Simulation summary

- SbGaS2Te in Imm2: DFT-HSE06 calculated smallest direct gap 0.452 eV
- GeSi2O6 in C2: rSCAN calculated smallest direct gap 5.427 eV
- Mg2Br3I in P3m1, [11-20] axis strained uniaxially by +3%: DFT-r2SCAN calculated smallest direct gap 3.709 eV
- Al3SbAs2 in P3m1: GW (G0W0@PBE) calculated smallest direct gap 1.141 eV
- HfZr2TiS8 in P-4m2: PBE0 calculated smallest direct gap 1.883 eV
- anatase TiO2, under an applied pressure of 3 GPa: HSE03 calculated smallest direct gap 3.747 eV; vs measured: TiO2 (anatase, I41/amd) at ambient pressure: smallest direct gap = 3.5 eV
- SiGe in Cm: GW (G0W0@PBE) calculated smallest direct gap 1.470 eV
- MgCdHF3 in Cmcm: DFT-PBE calculated smallest direct gap 4.446 eV
- rutile ZnF2 in P42/mnm: HSE06@PBE calculated smallest direct gap 5.998 eV; vs measured: band gap = 7.0 eV
- rhombohedral Bi2Se3 in R-3m: DFT-HSE06 calculated smallest direct gap 0.577 eV; vs measured: band gap = 0.28 eV (tetradymite type)
- SnGeSi2O8 in Pm: GW (G0W0@PBE) calculated smallest direct gap 4.041 eV
- HfTiO4 in P21/c: r²SCANh calculated smallest direct gap 3.457 eV
- NaAlTe2 in I4/mcm, -1% biaxial strain in the (001) plane: DFT-PBEsol calculated smallest direct gap 1.209 eV
- SnSiO4 in Cmmm: HSE06@PBE calculated smallest direct gap 3.664 eV
- TlAlSe2 in I4/mcm, (100) in-plane biaxial strain of +2.25%, no out-of-plane cell relaxation: GW (G0W0@PBE) calculated smallest direct gap 1.274 eV
- Mn2TiSnO6 in R3, constrained to the Mn2ZrSnO6 lattice: DFT-HSE06 calculated smallest direct gap 2.868 eV, highest spin magnetic moment among all atomic sites 4.571 μB
- MgHgSeTe in P3m1: DFT-HSE06 calculated smallest direct gap 0.990 eV
- Si7Ge in P-43m, biaxially strained by +1.2% in the (001) plane: LDA+SOC calculated smallest direct gap 0.214 eV
- TlAlTi2S6 in Pmm2: GW (G0W0@PBEsol) calculated smallest direct gap 2.288 eV
- willemite-II Si3N4 in I-43d, +2.4% uniaxial strain along [001], other dimensions held: DFT-PBEsol calculated smallest direct gap 3.911 eV; vs measured: unstrained Si3N4 (γ, spinel, Fd-3m): band gap = 5.05 eV
- AlB3N4 in Pmm2: DFT (LDA) calculated smallest direct gap 2.732 eV
- GeS in Pnma, constrained to the GeSe lattice: rVV10 calculated smallest direct gap 1.488 eV; vs measured: GeS (layered orthorhombic, Pnma): smallest direct gap = 1.66 eV (nanostructure, 300 K, photoluminescence)
- GaBNP in P-6m2, biaxially strained by -2.4% in the (0001) plane: r²SCAN+D3(BJ) calculated smallest direct gap 0.585 eV
- SrTiO3 in P4mm, under an applied pressure of 1.5 GPa: GW (G0W0@PBE) calculated smallest direct gap 3.729 eV; vs measured: SrTiO3 (cubic perovskite, Pm-3m) at ambient pressure: smallest direct gap = 3.75 eV (Γ-Γ)
- ScAl5N6 in R32: RPBE calculated smallest direct gap 2.885 eV
- monoclinic WO3 in P21/c, biaxially strained by +2% in the (001) plane: HSE06@PBE calculated smallest direct gap 2.873 eV; vs measured: unstrained WO3 (P21/c): smallest direct gap = 3.5 eV (direct optical gap, photoelectrochemical)
- 2H-SnS2 in P-3m1: DFT-HSE06 calculated smallest direct gap 2.628 eV; vs measured: smallest direct gap = 2.88 eV (optical measurement)
- Mg2GeO4 in P-3m1, biaxially strained by +1% in the (0001) plane: HSE06@PBE calculated smallest direct gap 5.079 eV; vs measured: Mg2GeO4 (spinel, Fd-3m): optical gap = 5.1 eV (film, spectroscopic ellipsometry)
- 4H-ZnS in P63mc: GLLB-SC calculated smallest direct gap 3.694 eV; vs measured: band gap = 3.85 eV (4H)
- SnSi2O6 in C222, +1% uniaxial strain along [010]: DFT-PBEsol calculated smallest direct gap 3.290 eV
- Sc3Al2N5 in R-3m, +3% [1-100]/[0001] shear strain: DFT (LDA) calculated smallest direct gap 1.313 eV
- CuPt-type InGaAs2, biaxially strained by -1.5% in the (0001) plane: PBEsol0 calculated smallest direct gap 0.748 eV; vs measured: unstrained Ga0.5In0.5As (alloy, F-43m): band gap = 0.81 eV